| compound | space group | case | theory | volume per atom [A^3/atom] | experimental value |
|---|---|---|---|---|---|
| ordered Ge1.5Sn1.5N4 | #6 | - | PBEsol | 14.4 | - |
| NiAs-type RhBi | - | - | CHGNet 0.3.0 (machine-learned potential) | 21.5 | volume = 20.55 Å³/atom (diffraction) |
| ordered Ge0.9Si0.1 | #160 | ε_biax = +3% in the (10-10) plane | PET-MAD-S 1.6 (machine-learned potential) | 23.6 | - |
| Cs2RbTaO8 | #121 | ε_biax = +2% in the (001) plane | LDA | 17.1 | - |